First-principles data

Mo$_3$VS$_8$ (Pmm2), +1% biaxial (010) strain at constant perpendicular cell length / GFN1-xTB (tight binding) (remark: doubtful: it relaxed to a cell whose proportions differ from the given one's by over 8%) / density of states N(E) averaged over approximately E$_F$ ± 0.4 eV: 0.486 states/eV per atom / strain energy: 1.850 meV atom⁻¹ / average in-plane stress (tensile positive): 1.552 GPa
AgCu2Al (P3m1), at 5 GPa / SevenNet-l3i5 (machine-learned potential) / mean atomic volume: 13.5 Å³ per atom
ordered Ge$_{0.875}$Sn$_{0.125}$ (P3m1) / GFN1-xTB (tight binding) / mean atomic volume: 25.2 Å³ per atom
wurtzite BeTe / DFT (PBEsol) / theoretical energy gap: 2.10 eV [measured: BeTe (F-43m): band gap = 2.8 eV]
ZrSi$_2$N$_4$ (R3m), under biaxial strain of +2.4% in the (0001) plane / DFT (PBEsol) (remark: doubtful) / lattice parameter c: 14.63 Å / shortest N–neighbor distance in the first coordination shell: 1.764 Å / ε$_{zz}$ (z normal to the (0001) plane): -4.661 %
Ba$_2$Hg$_3$As$_2$O$_2$ (I4/mmm) / PET-OMat-S (machine-learned potential) / mean atomic volume: 23.2 Å³ per atom
SnSi$_2$O$_6$ (C222) / DFT-LDA / theoretical energy gap: 3.00 eV
MgCdZn$_2$S$_4$ (P3m1) / DFT (PBEsol) / reciprocal of the direction-averaged inverse hole effective mass: 0.511 mₑ
TiSi$_2$O$_6$ (C2) / DFT (PBE) / mean atomic volume: 15.3 Å³ per atom
Pb$_2$MnO$_4$ (Fmmm) / DFT (PBE) (remark: doubtful: it includes the strain energy of another functional's geometry) / enthalpy of formation: -1.31 eV per atom
Al3InP4 (P-43m) / DFT (PBE) / theoretical energy gap: 1.80 eV
Ga3Al3N5P (Cm) / PBE+D4 / density of states N(E) averaged over approximately E$_F$ ± 0.4 eV: 0.018 states/eV per atom
AlAs, uniaxial [001] strain of +2.4% / SCAN / CBM effective mass: 0.32 mₑ [measured: unstrained AlAs (F-43m): electron mass = 0.71 m_e (density-of-states, X minimum)]
PtAuIn4 (R-3m) / DFT (PBEsol) / density of states N(E) averaged over approximately E$_F$ ± 0.2 eV: 0.347 states/eV per atom
LiRu$_6$P$_4$ (P-6m2) / WC / density of states N(E) averaged over approximately E$_F$ ± 0.4 eV: 0.618 states/eV per atom
ordered Ge$_{1.5}$Si$_{1.5}$N$_4$ (P-6) / DFT (PBEsol) / mean atomic volume: 11.5 Å³ per atom
CsAlO2 (Fd-3m), +2% biaxial strain in the (001) plane / DFT (PBEsol) / strain energy: 4.104 meV atom⁻¹ / average in-plane stress (tensile positive): 2.059 GPa
MnSnTe3 (R3) / hybrid DFT (HSE06) / net magnetization: 0.74 μ_B/atom
Ba$_4$Y$_2$ScSbSe$_{10}$ (Cm) / DFT-LDA (remark: doubtful: it includes the strain energy of another functional's geometry) / enthalpy of formation: -1.72 eV per atom
Rb$_2$CrVF$_{10}$ (Pmc2$_1$) / PBE+U / net magnetization: 0.00 μ_B/atom
Al$_6$PAs$_4$Sb (R3) / DFT (PBE) / CBM effective mass: 0.14 mₑ
EuRuAl$_3$ (P4/mmm) / PBE+U / mean atomic volume: 18.8 Å³ per atom
Ti$_2$ZrMoC$_4$ (C2/m) / DFT (PBE) / density of states N(E) averaged over approximately E$_F$ ± 0.2 eV: 0.346 states/eV per atom
ordered AlSb$_{0.75}$P$_{0.25}$ (P-43m) / DFT (PBEsol) (remark: doubtful) / ε$_s$: 13.1
Be$_2$PI (P3m1), at the lattice parameters of Be$_2$AsI / PET-OMat-S+D3(BJ) (machine-learned potential) / B$_0$: 27 GPa
ordered Cs$_{0.5}$Rb$_{0.5}$F (P4/mmm) / DFT (PBEsol) / density ρ: 5.006 g cm⁻³ / average distance from each atom to its closest neighbor: 3.023 Å / cell parameter a: 4.927 Å / lattice parameter c: 3.503 Å / mean bond length between the F site and its 8 nearest neighbours: 3.023 Å
Bi2Se (P-3m1), +1.2% biaxial strain in the (10-10) plane / DFT (PBEsol) / theoretical energy gap: 0.00 eV
NaCl-type HoBi, +3% shear deformation between [110] and [001] / DFT (PBEsol) / largest local spin magnetic moment μ$_{spin}$: 3.649 μB / shear stress: 0.105 GPa [measured: HoBi (Fm-3m): ordered moment = 10.3 μB (for Ho, give or take 0.6, at a low temperature, by neutron diffraction, on a single crystal)]
LiC (Immm), under biaxial strain of +1% in the (010) plane / GLLB-SC (remark: doubtful: the differences between the cells may be largely numerical noise or rounding) / CBM effective mass: 0.76 mₑ
MgCdS2 (P3m1), +1.5% uniaxial strain along [11-20] / PET-OMat-S (machine-learned potential) / mean atomic volume: 24.7 Å³ per atom
SnWO$_5$ (Cm) / DFT (r2SCAN) (remark: doubtful) / reciprocal of the direction-averaged inverse hole effective mass: 5.490 mₑ
Ag4HfSe2S2 (P-421m) / DFT-LDA / reciprocal of the direction-averaged inverse hole effective mass: 1.583 mₑ